Simulation summary

crystal  space group  system  method  remark  result  expt.
GaCuF4  R-3m  -  DFT (PBEsol)  -  density 5.347 g/cm³; mean distance to the nearest neighbour 2.059 Å; lattice constant a 3.614 Å; lattice constant c 17.24 Å; mean distance from the Ga site to its 8 nearest neighbours 2.087 Å  -
GaTaC2  P3m1  -  PET-OMAD-S (machine-learned potential)  without LO-TO splitting  top optical phonon 772 cm⁻¹  -
CoFeB2  P21/m  -  revTPSS  doubtful: it includes the strain energy of another functional's geometry  energy of formation -0.42 eV per atom  -
Si3Ge3N8  Pm  +0.5% (001) biaxial strain  DFT (PBE)  -  hole mass (harmonic mean over directions) 1.276 m_e; energy relative to the unstrained cell 0.645 meV/atom; mean in-plane stress, positive in tension 1.923 GPa  -
CoFe  Cmmm  -0.5% uniaxial strain along [001]  DFT (PBEsol)  doubtful  density of states within about 0.2 eV of the Fermi level 0.907 states/eV per atom; mean Fermi velocity 3.461 10⁵ m/s; largest spin moment on one atom 2.521 μB; energy relative to the unstrained cell 0.256 meV/atom  unstrained Fe0.5Co0.5 (alloy): ordered moment 2.9 μB (for Fe, neutron diffraction)
Al2SeS  P-6m2  -  PBE+D3(BJ)  doubtful  volume 23.0 Å³ per atom  -
SnSi5C6  C2  -  GW (G0W0 from PBE)  -  calculated band gap 2.18 eV  -
Cd2Bi2Te5  P-3m1  +1.5% uniaxial strain along [1-100]  rev-vdW-DF2  -  mean transverse strain -0.518 %  -
21R-ZnS  -  -  DFT (PBE)  -  volume 20.2 Å³ per atom  ZnS (4-layer polytype, P63mc): volume 19.81 Å³/atom (diffraction)
MgSnO2  P4mm  at 2 GPa  PBE+D3(BJ)  -  change in volume -7.634 %  -
cubic SnBaO3  Pm-3m  [001] axis strained uniaxially by +0.5%  r2SCAN meta-GGA  doubtful  hole mass (harmonic mean over directions) 1.035 m_e  -
GaZn2CuS4  I-42m  -  DFT (PBEsol)  -  calculated band gap 1.23 eV  -
PtZrS4  -  atomically thin sheet, uniaxial strain ε_xx = +0.8%, x ∥ shortest lattice vector  DFT (PBE)  -  transverse strain in the plane -0.161 %  -
AlGa3N4  P3m1  -  DFT (PBEsol)  -  volume 11.1 Å³ per atom  -
Mn6Ga2CN  P4/mmm  -  DFT (PBEsol)  -  calculated band gap 0.00 eV  -
MoS2  Pa-3  at 1.5 GPa  rev-vdW-DF2  -  density of states within about 0.4 eV of the Fermi level 0.765 states/eV per atom; spin polarisation near the Fermi level 2.66 %; largest spin moment on one atom 1.145 μB  -
L12 Al3Lu  Pm-3m  -  DFT (PBEsol)  doubtful  mean Fermi velocity 7.036 10⁵ m/s  -
NiPd2PtSi4  Pm  -2% (001) biaxial strain  DFT-LDA  -  volume 13.5 Å³ per atom  -
PbSnS3  R3m  +1.6% biaxial strain in the (0001) plane  rev-vdW-DF2  -  volume 24.6 Å³ per atom  -
GeSi3O8  C2  [010] axis strained uniaxially by -2.4%  DFT (PBEsol)  -  volume 14.4 Å³ per atom  -
Ga7P6As  Imm2  -2% uniaxial strain along [100]  MACE-MPA-0 (machine-learned potential)  -  energy relative to the unstrained cell 3.018 meV/atom; uniaxial stress, positive in tension -2.276 GPa  -
FeMgO2  R-3m  [1-100] axis strained uniaxially by +3%  r2SCAN meta-GGA  -  net moment 1.00 μB per atom  -
ilmenite CdSnO3  R-3  at 3 GPa  DFT (PBEsol)  -  lattice constant a 5.452 Å; density 7.322 g/cm³; mean distance to the nearest neighbour 2.076 Å; mean distance from the Cd site to its 6 nearest neighbours 2.316 Å  CdSnO3 (R-3) at ambient pressure: a = 5.453, c = 14.96 Å; CdSnO3 (perovskite type, Pnma) at ambient pressure: density 7.615 g/cm³ (X-ray cell volume)
CoFePd  I4mm  -  DFT (PBE)  doubtful  lattice constant a 2.898 Å; lattice constant c 9.284 Å; mean distance from the Pd site to its 12 nearest neighbours 2.742 Å  -
AlGa2InO6  R3  +1.2% (0001) biaxial strain  DFT (PBE)  doubtful  hole mass (harmonic mean over directions) 1.673 m_e  -
HgZn5S4Se2  Cm  +1% biaxial strain in the (001) plane  r2SCAN meta-GGA  -  mean electron mass 0.15 electron masses  -
InGa2N2As  P3m1  -2% biaxial strain in the (11-20) plane  PBE+SOC  -  density of states within about 0.2 eV of the Fermi level 0.102 states/eV per atom  -
HgMgS2  R3m  under biaxial strain of +3% in the (0001) plane, other dimensions fixed  DFT (PBEsol)  -  energy relative to the unstrained cell 17.27 meV/atom; mean in-plane stress, positive in tension 3.688 GPa  -
AgTe  F-43m  -  r2SCAN meta-GGA  -  density of states within about 0.2 eV of the Fermi level 0.871 states/eV per atom; mean Fermi velocity 5.598 10⁵ m/s  -
Al2PAs  R3m  +0.5% (0001) biaxial strain  DFT (PBEsol)  -  lowest optical phonon at the zone centre (negative if imaginary) 85.79 cm⁻¹; mean electronic relative permittivity 8.929  -
Co3PdTe4  P2/m  -  DFT (PBEsol)  doubtful  density of states within about 0.2 eV of the Fermi level 0.941 states/eV per atom  -
NbTaLi2O6  R-3  +4.5% (0001) biaxial strain  DFT (PBEsol)  -  lattice constant a 5.399 Å; lattice constant c 13.31 Å; density 5.690 g/cm³; mean distance to the nearest neighbour 2.024 Å; shortest distance from Nb to its first shell of neighbours 1.994 Å; longest distance from Nb to its first shell of neighbours 1.994 Å  -